Computed values

| Crystal | Symmetry | Case | Functional | Remark | Result | measured |
|---|---|---|---|---|---|---|
| Ti2Co2Ga10H | I4mm | no spin | r2SCAN | - | density 7.14 g/cm³; cohesive energy 3.53 eV/atom; states at Fermi level 0.325 per eV per atom | - |
| CaNi2As2 | I4/mmm | - | r2SCAN+rVV10 | - | calculated band gap 0.00 eV | band gap 0 eV (a metal, no gap) |
| LaSI | P4/nmm | - | r2SCAN | - | electronic permittivity by r2SCAN 5.96 | - |
| antifluorite K2Se | Fm-3m | - | the Wannier-Mott model (on r2SCAN's masses and permittivity) | - | binding energy of the exciton by the Wannier-Mott model 0.440 eV; radius of the exciton by the Wannier-Mott model 5.3 Å | - |
| rhombohedral LaWN3 | - | - | r2SCAN | - | density 9.34 g/cm³; energy above competing phases -93 meV/atom; cohesive energy 6.47 eV/atom | - |
| Na2PbHg3Cl12 | P2/m | - | HSE06+D3 | - | calculated band gap 2.56 eV | - |
| B-V2O5 | C2/c | - | HSE06 | - | calculated least direct gap 2.81 eV | V2O5 (Pmmn): smallest direct gap 2.3 eV (powder, diffuse reflectance) |
| annealed Ge (top layer: 30 nm, P 3×10²⁰/cm³, substrate: Al 1×10¹⁷/cm³, anneal: 800 °C, 10 s) | - | - | r2SCAN solubilities by mass action, with pair-diffusion equations | - | active dopant at the surface 7.36 10¹⁹ cm⁻³ | - |
| NiAs-type ScTe | P63/mmc | (10-11) surface | r2SCAN+rVV10 | - | work function 2.67 eV | - |
| ordered CsI0.5Cl0.5 | R-3m | - | r2SCAN+rVV10 | - | net magnetic moment 0.00 μB per atom | - |
| Pb2ZnF6 | Cmce | - | r2SCAN | - | volume 13.7 Å³ per atom | - |
| CdI2-type GeI2 | P-3m1 | - | r2SCAN+D4 | - | net magnetic moment 0.00 μB per atom | - |
| HoIrPtSi2 | P4/nmm | - | r2SCAN | 4f moments left out | net magnetic moment 0.00 μB per atom | - |
| rhombohedral PrZnPO | - | - | HSE06 | 4f levels left out | calculated band gap 1.98 eV | - |
| Sr4Bi2O | I4/mmm | - | HSE06 | - | calculated band gap 1.42 eV | - |
| Ba2Pt | P-3m1 | - | PBE | - | net magnetic moment 0.00 μB per atom | - |
| Al2O3: α-Al2O3 with 1 F and 2 O added, in charge state −1, structure 56622f | - | - | PBEsol | - | energy from the start -0.67 eV | - |
| LuTa8Ru | P4/nmm | - | r2SCAN | - | volume 18.5 Å³ per atom | - |
| CeZrRe3Os | P-3m1 | - | PBE | - | formation energy -0.25 eV per atom | - |
| TiV2B6 | P6/mmm | - | r2SCAN | - | density 4.95 g/cm³; energy above competing phases 6 meV/atom; cohesive energy 6.57 eV/atom; states at Fermi level 0.32 per eV per atom | - |
| Mo4ReP5 | Amm2 | (001) surface plane | PET-MAD (on structures that it relaxed, not DFT) | - | barrier to splitting gaseous N2 by a learned potential, which relaxed the structures 0.61 eV; barrier to splitting adsorbed N2 by a learned potential, which relaxed the structures 1.77 eV | - |
| Si: the Si(001) surface with 1 C and 2 O added, structure c9ccf3 | - | - | PBEsol | - | energy from the start -0.26 eV | - |
| AcTh3N5 | R3m | - | r2SCAN | - | density 10.00 g/cm³; energy above competing phases 79 meV/atom; cohesive energy 6.66 eV/atom | - |
| La2NiRu | Pm-3m | - | r2SCAN | - | formation energy -0.16 eV per atom | - |
| LiMgAlF6 | P312 | - | r2SCAN | - | net magnetic moment 0.00 μB per atom | - |
| ThBi2 | P4/nmm | - | r2SCAN+rVV10 | - | formation energy -0.69 eV per atom | - |
| Ba3Pd8 | R3m | - | r2SCAN | - | net magnetic moment 0.00 μB per atom | - |
| KRh2ZnAs | I4/mmm | - | r2SCAN+rVV10 | - | volume 19.2 Å³ per atom | - |
| KI | P63/mmc | - | r2SCAN | - | electronic permittivity by r2SCAN 2.77 | KI (Fm-3m): electronic permittivity 2.62 (square of refractive index) |
| RaBaMgH6 | P3m1 | - | r2SCAN | - | density 4.93 g/cm³; energy above competing phases 3 meV/atom; cohesive energy 2.67 eV/atom | - |
| ThZrIr2Sb2 | P21/m | - | HSE06 | - | calculated band gap 0.00 eV | - |
| hexagonal close-packed Os | - | spin-restricted | r2SCAN | - | density 22.54 g/cm³; cohesive energy 8.12 eV/atom; states at Fermi level 0.58 per eV per atom | Os (P63/mmc): density 22.48 g/cm³ (directly measured), cohesive energy 790 kJ/mol (298 K, enthalpy of atomisation) |